DFT results

At the HSE06 level, Cd3N2 in C2/m shows a calculated band gap of 0.00 eV.
Experimentally, Zr3Si (Ti3P type, P42/n) has a band gap of 0 eV (a metal, no gap). At the LDA level, cubic Zr3Si in Pm-3n shows a calculated band gap of 0.00 eV.
At the HISS level, tetragonal SrCeHg2 in P4/mmm shows a calculated band gap of 0.00 eV.
According to GGA-PBEsol, tetragonal MgZnS2 in P-4m2 has a calculated band gap of 2.55 eV.
According to r²SCAN, AlBNP in Pmc21 (+3% biaxial strain in the (100) plane, other dimensions held) has a calculated band gap of 1.10 eV.
At the rVV10 level, hexagonal YHBrI in P63mc shows a calculated band gap of 3.00 eV.
According to GGA-PBEsol, In2Ga2As3Sb in P3m1 (+1% biaxial strain in the (0001) plane, other dimensions held) has a calculated band gap of 0.00 eV.
According to GGA-PBEsol, rhombohedral HgPb3Se3Te in R3m (pressurized to 4 GPa) has a calculated band gap of 0.00 eV.
According to vdW-DF2, orthorhombic Sc3VO4Br4 in Fmm2 (pressurized to 6 GPa) has a calculated band gap of 0.60 eV.
At the WC level, orthorhombic HfNb2WN4 in Pmm2 shows a calculated band gap of 0.00 eV.
At the HSE12s level, 1T-VSe2 in P-3m1 (-1% uniaxial strain along [0001]) shows a calculated band gap of 0.00 eV.
At the HSE06+D3(BJ) level, monoclinic CaThI2Br4 in C2 shows a calculated band gap of 4.05 eV.
According to r²SCAN, W3Ag in Immm has a calculated band gap of 0.00 eV.
Measurements on Cu3AsS4 (I-42m) find a band gap of 1.2 eV. At the LDA level, luzonite Cu3AsS4 shows a calculated band gap of 0.00 eV.
In the lab, unstrained YCuO2 (phase not stated) shows an optical gap of 3.5 eV. According to r²SCAN, delafossite YCuO2 in R-3m (strained +4.5% in shear between [11-20] and [1-100]) has a calculated band gap of 2.83 eV.
At the PBE0 level, PCl3 in P-1 shows a calculated band gap of 5.27 eV.
According to GGA-PBEsol, orthorhombic TaW in Cmme has a calculated band gap of 0.00 eV.
According to r2SCAN+SOC, monoclinic Ga2STe2 in Cc has a calculated band gap of 1.69 eV.
At the HSE06 level, cubic YGaF6 in Fm-3m (under biaxial strain of +1% in the (001) plane) shows a calculated band gap of 8.86 eV.
According to GGA-PBEsol, tetragonal VZrCrRu in P4mm (in the unit cell of TaZrCrRu) has a calculated band gap of 0.00 eV.
Measurements on BaAg2SiSe4 (I-42m) find a band gap of 1.83 eV (tetragonal). According to HISS, tetragonal BaAg2SiSe4 in I-42m has a calculated band gap of 1.71 eV.
According to HSE06, FeRu3 in C2/m (remark: not the ground state) has a calculated band gap of 0.00 eV.
At the GGA-PBEsol level, trigonal MgAs2O6 in P-31m (ε_[11-20] = -1.6%, uniaxial) shows a calculated band gap of 3.27 eV.
In experiments on unstrained SnS (Pnma), the band gap is 1.01 eV (powder, diffuse reflectance spectroscopy). According to HSE06, SnS in Pnma (+2.4% uniaxial strain along [001]) has a calculated band gap of 0.93 eV.